First-principles data

| compound | experiment | method | remark | maximum zone-center phonon frequency (no LO-TO splitting) [cm⁻¹] |
|---|---|---|---|---|
| rutile magnesium fluoride | highest zone-centre phonon 515 cm⁻¹ (polarized Raman scattering at room temperature) | B3LYP | without LO-TO splitting | 506 |
| rhombohedral chromium tribromide | highest zone-centre phonon 278 cm⁻¹ (rhombohedral BiI3 type, single crystal, Raman spectroscopy) | vdW-DF-cx | without LO-TO splitting | 296 |